DFT results

Calculations on tetragonal AlScCu₂Se₄ (I4̄2m, tetragonal) (+1% (001) biaxial strain) with PET-MAD-S 1.6 (machine-learned potential) yield a volume of 23 Å³/atom.
With PET-MAD-S 1.6+D3(BJ) (machine-learned potential), we obtain for Cs2Rb2AuBr3 (Cmmm) a volume of 44 Å³/atom.
With SevenNet-0 (machine-learned potential), we obtain for IrNiCu (I4mm) a volume of 12 Å³/atom.
With PBEsol, we obtain for orthorhombic AgFrS (Cmcm, orthorhombic) a volume of 37 Å³/atom.
Calculations on tetragonal CuAgTi (I4mm, tetragonal) with HSE06 yield a volume of 15 Å³/atom.
Calculations on δ′-niobium(III) nitride (at a pressure of 2.5 GPa) with LDA yield a volume of 10 Å³/atom. In the lab, NbN (P63/mmc) at ambient pressure shows a volume of 10.55 Å³/atom (diffraction).
Calculations on tetragonal Cu₂BeGeSe₄ (I4̄, tetragonal) with PBEsol0 yield a volume of 20 Å³/atom.
With HSE12s, we obtain for dhcp palladium (uniaxial strain ε = -0.8% along [112̄0]) a volume of 15 Å³/atom. As measured, unstrained Pd (Fm-3m) has a volume of 14.75 Å³/atom (diffraction).
With optB88-vdW, we obtain for Cu3Ag3O2 (P1) a volume of 13 Å³/atom.
Calculations on KAgN2S6 (R3m) with r²SCAN+SOC yield a volume of 22 Å³/atom.
Calculations on rhombohedral Ce₂TeH₄ (R3̄m, rhombohedral) with AM05 yield a volume of 15 Å³/atom.
With SevenNet-l3i5 (machine-learned potential), we obtain for trigonal NbTaRu₂N₄ (P3m1, trigonal) (remark: doubtful: it relaxed to a cell whose proportions differ from the given one's by over 8%) a volume of 13 Å³/atom.
Calculations on BeCu2GeTeSe3 (P1) with r²SCAN+D3(BJ) yield a volume of 21 Å³/atom.
Calculations on monoclinic hafnium trisulphide (HfS₃) (P2₁/m, monoclinic) (uniaxial strain ε = +1.5% along [010]) with HSE06+D3 yield a volume of 21 Å³/atom.
Calculations on tetragonal SnMnAgCuSe₄ (I4̄, tetragonal) with PBEsol yield a volume of 24 Å³/atom.
Calculations on tetragonal Pd₂CoCr (P4/mmm, tetragonal) with MACE-MPA-0 (machine-learned potential) yield a volume of 14 Å³/atom.
With HSE06, we obtain for cubic Ag₂ScY (Fm3̄m, cubic) a volume of 22 Å³/atom.
Calculations on hexagonal Ta₂Ba₄O₉ (P6₃/m, hexagonal) with r²SCAN+D3(BJ)-ATM yield a volume of 18 Å³/atom. Experiment gives it a volume of 17.83 Å³/atom (diffraction).
With r2SCAN, we obtain for monoclinic CuIr₂Ba (Cm, monoclinic) a volume of 23 Å³/atom.
Calculations on SrZnP (C2/m) with HSE06 yield a volume of 24 Å³/atom.
Calculations on Ti2CuAl3 (P3m1) with r2SCAN yield a volume of 16 Å³/atom.
With PET-OMat-S (machine-learned potential), we obtain for tetragonal WV₇ (I4/mmm, tetragonal) a volume of 14 Å³/atom.
With rev-vdW-DF2, we obtain for rhombohedral HgCdSTe (R3m, rhombohedral) a volume of 31 Å³/atom.
Calculations on orthorhombic TiSi₃C₄ (Amm2, orthorhombic) (uniaxial strain ε = +1.5% along [010]) with PET-OMAD-S (machine-learned potential) yield a volume of 11 Å³/atom.